DFT results

hexagonal LiIO3, neutral Li on the I site, calculated in a cell of 30 atoms
functional: HSE
calculated largest gap near EF: 2.236 eV
calculated gap between the highest occupied and lowest unoccupied levels: 0.000 eV
cell spin magnetic moment: 2 μB
largest local magnetic moment (spin contribution): 0.218 μB
experiment: undoped LiIO3 (P63): band gap = 4.43 eV (experimental indirect gap at room temperature)

Li4PH in C2/c
functional: SCAN
calculated largest gap near EF: 1.492 eV
calculated gap between the highest occupied and lowest unoccupied levels: 1.492 eV

GaAl3N4 in Pmc2_1, Sc at the Al position (site 1 of 3), 1-in-12 replacement
functional: PBEsol0
calculated largest gap near EF: 5.374 eV
calculated gap between the highest occupied and lowest unoccupied levels: 5.374 eV
experiment: Al0.75Ga0.25N (alloy, wurtzite, P63mc): band gap = 5.25 eV (film, 300 K, deep-UV photoluminescence)

anti-Ruddlesden–Popper Ca4As2O in I4/mmm
functional: r²SCAN
calculated largest gap near EF: 1.577 eV
calculated gap between the highest occupied and lowest unoccupied levels: 1.577 eV

half-Heusler HfNiSn in F-43m, Sb at the Sn position, 1-in-8 replacement
functional: GGA-PBE
calculated largest gap near EF: 0.400 eV
calculated gap between the highest occupied and lowest unoccupied levels: 0.000 eV
experiment: HfNiSn (half-Heusler, F-43m): band gap = 0.22 eV (approximate, undoped)

GaAl2P3 in P3m1
functional: DFT-LDA
calculated largest gap near EF: 1.384 eV
calculated gap between the highest occupied and lowest unoccupied levels: 1.384 eV

WMoS3Se in P3m1, neutral Mo-on-W antisite, 24-atom cell
functional: revPBE
calculated largest gap near EF: 0.739 eV
calculated gap between the highest occupied and lowest unoccupied levels: 0.739 eV

ZnMn2O4 in I41/amd, neutral Li interstitial, 28-atom cell
functional: r2SCAN0
remark: not the ground state; doubtful: the step to a band edge, which was taken from another method's bands, may not hold here
calculated largest gap near EF: 1.614 eV
calculated gap between the highest occupied and lowest unoccupied levels: 0.000 eV
experiment: ZnMn2O4 (spinel, I41/amd): band gap = 1.7 eV (p-type)

SnSi3O8 in Cmmm
functional: revPBE+D3(BJ)
calculated largest gap near EF: 3.266 eV
calculated gap between the highest occupied and lowest unoccupied levels: 3.266 eV

CdTe in P3m1, neutral vacant Cd site, calculated in a cell of 36 atoms
functional: revPBE+D3(BJ)
calculated largest gap near EF: 0.974 eV
calculated gap between the highest occupied and lowest unoccupied levels: 0.000 eV
experiment: undoped CdTe (F-43m): band gap = 1.56 eV (bulk)

Mg2CdZnO4 in P4mm, neutral Mg-on-Cd antisite, 32-atom cell
functional: GGA-PBE
calculated largest gap near EF: 0.449 eV
calculated gap between the highest occupied and lowest unoccupied levels: 0.449 eV

MgAl2H8, neutral vacant Al site in a sheet, calculated in a cell of 44 atoms
functional: SCAN
calculated largest gap near EF: 2.452 eV
calculated gap between the highest occupied and lowest unoccupied levels: 2.452 eV